First-principles data

compound; symmetry; system; functional; remark; bulk elastic modulus [GPa]; experimental value
Ta2NbV2C5; Imm2, orthorhombic; -; PET-OMAD-S (machine-learned potential); -; 291; -
AgNbSr2O6; Fm-3m, cubic; -; MACE-MPA-0 (machine-learned potential); -; 126; -
Cu; -; -; GGA-PBE; -; 141; bulk modulus 140 GPa (fcc)
NiPtCoFe; Pmmm, orthorhombic; -; EAM (force field); -; 185; -
PtSe2; Pa-3, cubic; -; PBE+D3(BJ); -; 124; -
KCdCl3; Pm-3m; -; PET-OMAD-S (machine-learned potential); -; 34; -
VTiHf2O8; Pm, monoclinic; -; PET-OMat-S (machine-learned potential); -; 90; -
TiV2C3; P-3m1, trigonal; -; PET-MAD-S 1.6 (machine-learned potential); -; 233; -
NiCo2HfSi4; Pm, monoclinic; -; PET-OMat-S (machine-learned potential); -; 158; -
PtIrAgCu; P3m1; -; MACE-MPA-0 (machine-learned potential); -; 173; -
HfO2; Fm-3m, cubic; keeping the CeO2 lattice; LDA; -; 98; unstrained HfO2 (PbCl2 type, Pnma): bulk modulus 340 GPa
β-Co; -; -; GGA-PBE; -; 225; bulk modulus 182 GPa (300 K)
Sn2GeSi; P3m1, trigonal; -; PET-OMAD-S (machine-learned potential); -; 53; -
MgTa3; Pm-3n, cubic; -; PET-OMAD-S (machine-learned potential); doubtful: the cell is unstable against strain in DFT; 150; -
CoTiCa2O6; P4/mmm, tetragonal; -; PET-OMat-S (machine-learned potential); -; 153; -
CoMnNi; P3m1; -; SevenNet-0 (machine-learned potential); -; 215; -
Ni4SiGe3; Cm, monoclinic; -; MACE-MPA-0 (machine-learned potential); -; 136; -
alpha-PbO2-type TiO2; -; -; GGA-PBEsol; -; 223; bulk modulus 258 GPa (powder)
Ge3Sn3N8; R-3m, rhombohedral; -; SevenNet-l3i5 (machine-learned potential); -; 180; -
In5P3As2; I-4m2; -; r²SCAN; -; 64; -
CuCo3; P-6m2, hexagonal; -; EAM (force field); -; 164; -
1T-SnSe2; P-3m1; -; r²SCAN+rVV10; -; 32; -
W3TaN4; Amm2, orthorhombic; -; PET-OMAD-S (machine-learned potential); -; 352; -
AgPt; P4/mmm, tetragonal; -; GGA-PBE; -; 157; -